{"compound": "K2ScTlCl6", "space_group": "R3", "system": "R3 order with 100% unlike pairs", "method": "PET-OMat-S (machine-learned potential)", "volume [Å³/atom]": 32.9}
{"compound": "tetragonal Al4GaN2As3", "space_group": "#119", "method": "SG4", "volume [Å³/atom]": 17.0}
{"compound": "Cu3AsS4", "space_group": "Pm", "method": "r2SCAN meta-GGA", "volume [Å³/atom]": 18.4, "lab value": "Cu3AsS4 (Pmn21): volume = 18.37 Å³/atom (diffraction)"}
{"compound": "HfZr6In", "space_group": "Amm2", "method": "HSE06 hybrid DFT", "volume [Å³/atom]": 22.9}
{"compound": "rhombohedral nickel(II) oxide", "space_group": "#166", "system": "under uniaxial strain of -0.75% in the [1-100] direction", "method": "rigid-ion Morse (force field)", "volume [Å³/atom]": 9.2, "lab value": "unstrained NiO (Fm-3m): volume = 9.08 Å³/atom (diffraction)"}
{"compound": "trigonal ordered TiS1.2Te0.8", "space_group": "#156", "method": "r²SCAN+D3(BJ)", "volume [Å³/atom]": 22.4}
{"compound": "tetragonal Pt3ScGe", "space_group": "#99", "method": "r²SCAN+rVV10", "volume [Å³/atom]": 18.0}
{"compound": "triclinic C3S8", "space_group": "#2", "system": "at 2 GPa", "method": "r²SCAN+D3(BJ)", "volume [Å³/atom]": 18.4, "lab value": "C3S8 (P-1) at ambient pressure: volume = 20.98 Å³/atom (diffraction)"}
{"compound": "R-niobium(V) oxide", "space_group": "#12", "system": "biaxial ε_∥ = +1.5%, (100) plane", "method": "r²SCAN+rVV10", "volume [Å³/atom]": 14.2, "lab value": "unstrained Nb2O5 (C2/m): volume = 14.64 Å³/atom (diffraction)"}
{"compound": "BeTl2SnTe4", "space_group": "Fmm2", "method": "r2SCAN meta-GGA", "volume [Å³/atom]": 31.7}
{"compound": "orthorhombic In2NiYb", "space_group": "#63", "system": "under uniaxial strain of -3% in the [010] direction", "method": "r2SCAN meta-GGA", "volume [Å³/atom]": 20.4, "lab value": "unstrained In2NiYb (Cmcm): volume = 21.08 Å³/atom (diffraction)"}
{"compound": "rock-salt cadmium sulphide", "method": "HSE06 hybrid DFT", "volume [Å³/atom]": 20.3, "lab value": "CdS (F-43m): volume = 24.81 Å³/atom (diffraction)"}
{"compound": "orthorhombic In3NAs2", "space_group": "#44", "method": "DFT-LDA", "volume [Å³/atom]": 22.9}
{"compound": "tetragonal NiHfGeSi", "space_group": "#129", "method": "OFR2", "volume [Å³/atom]": 15.1}
{"compound": "zinc-blende beryllium selenide", "system": "biaxial ε_∥ = -3%, (111) plane", "method": "WC", "volume [Å³/atom]": 16.1}
{"compound": "monoclinic ordered Sn0.5Ge0.5Si2N4", "space_group": "#6", "method": "MACE-MPA-0 (machine-learned potential)", "volume [Å³/atom]": 11.8}